Experiment gives unstrained AgBaP (P63/mmc) a volume of 25.76 Å³/atom (diffraction). We ran HSE06 on AgBaP (P-6m2) (uniaxial strain ε = -1.5% along [0001]) and found that its volume is 25.9 Å³/atom. We ran optB88-vdW on Cl5Cs4Tl (I4) (remark: doubtful: it includes the strain energy of another functional's geometry) and found that its formation energy is -2.01 eV/atom. We ran PBEsol on NaAcPH (P4/nmm) and found that its hole mass (harmonic mean over directions) is 0.531 m_e, its shear modulus (Hill average) is 27.30 GPa, its Young's modulus (Hill average) is 69.96 GPa, its elastic constant C11 is 122.2 GPa and its elastic constant C12 is 24.51 GPa. When barium disilicide (BaSi2) (P4332) ((111) biaxial strain, ε = +1%) is calculated with PBEsol, the energy relative to the unstrained cell is 1.954 meV/atom and the mean in-plane stress, positive in tension is 1.287 GPa. When MoWC2 (P63/mmc) is calculated with r2SCAN, the resistivity at 300 K is 40.9 μΩ cm. When AsLaMn (P4/nmm) is calculated with HSE06+D3(BJ), the magnetic moment is 1.11 μB/atom. When BaCuSn3 (I4mm) is calculated with LDA (remark: doubtful: it includes the strain energy of another functional's geometry), the formation energy is -0.44 eV/atom. We ran r2SCAN on In2LaO6Sc (R-3) (uniaxial strain ε = +1.6% along [11-20]) and found that its mean transverse strain is -0.475 %. We ran r2SCAN+D3(BJ)-ATM on Se6Ti2V (R-3) (same cell size and shape as SnTi2Se6) and found that its density of states within about 0.2 eV of the Fermi level is 0.377 states/eV per atom, its spin polarisation near the Fermi level is 62.60 % and its largest spin moment on one atom is 1.519 μB. When TaNbAl6 (P4/mmm) is calculated with r2SCAN, the density is 5.444 g/cm³, the mean distance to the nearest neighbour is 2.742 Å, the lattice constant a is 4.918 Å, the lattice constant c is 5.496 Å and the mean distance from the Al site to its 8 nearest neighbours is 2.799 Å. We ran LDA on Mo3N (P6322) and found that its formation energy is -0.43 eV/atom. We ran HSE06+D3(BJ) on iodine monobromide (IBr) (P21/c) (remark: doubtful: it relaxed to a cell whose proportions differ from the given one's by over 8%) and found that its calculated band gap is 2.61 eV.